Crystal	Space group	System	Theory	Remark	Result	experimental value
tetragonal AgAuPd4Sn2	P4/nmm	-	r2SCAN	-	lattice constant a 4.520 Å; lattice constant c 13.18 Å; density 11.94 g/cm³; mean distance to the nearest neighbour 2.796 Å	-
monoclinic Ni4Pd	C2/m	-	EAM (force field)	without LO-TO splitting	highest zone-center phonon 279 cm⁻¹	-
C17H10N5O8Te4	P-1	-	HSE06+D3(BJ)	doubtful: the cell isn't fully relaxed	calculated band gap 1.32 eV	-
rhombohedral lithium aluminum disulfide	R-3m	-	mBJ	doubtful	hole mass (harmonic mean over directions) 0.876 m_e	-
tetragonal CaCoSb2	P4/nmm	-	PBEsol+DMFT	-	largest lasting moment of a d shell in the paramagnet 0.389 μB; largest instantaneous moment of a d shell 1.396 μB; mass enhancement of the quasiparticles 1.547	-
monoclinic Ag7Ni	C2/m	-	EAM (force field)	-	bulk modulus 109 GPa	-
FeAu	R-3m	spins ferromagnetic	OFR2	-	calculated band gap 0.00 eV	-
trigonal LiNaSe2Zn	P3m1	-	HSE06	-	electron effective mass 0.17 electron masses	-
orthorhombic Mo6NbTa5	Immm	-4.5% biaxial (100) strain at constant perpendicular cell length	PBEsol	-	density of states within about 0.4 eV of the Fermi level 0.584 states/eV per atom; energy relative to the unstrained cell 131.5 meV/atom; mean in-plane stress, positive in tension -31.59 GPa	-
monoclinic Fe2La4OsRhSi8	Cm	(001)-plane biaxial strain: +1.5%	PET-OMat-S (machine-learned potential)	-	volume 19.0 Å³ per atom	-
rhombohedral ordered Ca3Mo0.5W0.5O6	R-3	uniaxial strain ε = +2% along [11-20]	HSE06	-	calculated band gap 4.13 eV	-
BiNiO3	Imma	-	OFR2	-	density of states within about 0.2 eV of the Fermi level 0.207 states/eV per atom; spin polarisation near the Fermi level 44.24 %; largest spin moment on one atom 0.790 μB; energy relative to the R-3c structure -12.86 meV/atom	BiNiO3 (P-1): ordered moment = 1.76 μB (for Ni, 5 K, neutron powder diffraction)